DFT results

rock-salt ScN in Fm-3m; DFT-PBE; volume 11 Å³/atom; vs measured: volume 11.46 Å³/atom (diffraction)